Computed values

compound & space group & case & method & result & experiment \\
\hline
CoTi & P4/mmm & - & PBE & incompressibility 166 GPa & CoTi (Pm-3m): bulk modulus 154 GPa \\
SnBaO$_{2}$ & P2$_{1}$/c & - & HSE06@PBE & calculated lowest direct bandgap 2.223 eV & - \\
TiMoIr3Co3 & Pm & - & PBE & lattice parameter a 5.331 Å; cell length b 4.263 Å; cell length c 5.338 Å; cell angle beta (conventional cell) 119.7 degrees & - \\
(11$\bar{2}$0) AlInN$_{2}$ surface & P3m1 & 6.7 Å thin film & PBE & mean nearest-neighbour (NN) spacing 1.914 Å; z$_{max}$ − z$_{min}$ of the slab's atomic positions 5.348 Å; closest atom–atom distance 1.817 Å & - \\
(11$\bar{2}$0) Si$_{2}$GeSn surface & R3m & film thickness: 8.2 Å, termination: H & HSE06 & calculated E$_{g}$ 1.76 eV & - \\
(110) TiHfN$_{2}$ surface & P4/mmm & 6.5 Å thin film & PBEsol & electronic DOS in a window of about ±0.2 eV centered on the Fermi energy 0.427 states/eV per atom & - \\
PdPtW & Imm2 & ε$_{biaxial}$ = -1.2%, strain plane (001) in the ordered-cell basis & AM05 & electronic DOS in a window of about ±0.4 eV centered on the Fermi energy 0.518 states/eV per atom & - \\
SnIn$_{2}$Ag$_{3}$ & P4/mmm & Cd incorporated on the In sublattice, substitution level 1/8 & r2SCAN & electronic DOS in a window of about ±0.4 eV centered on the Fermi energy 0.318 states/eV per atom & - \\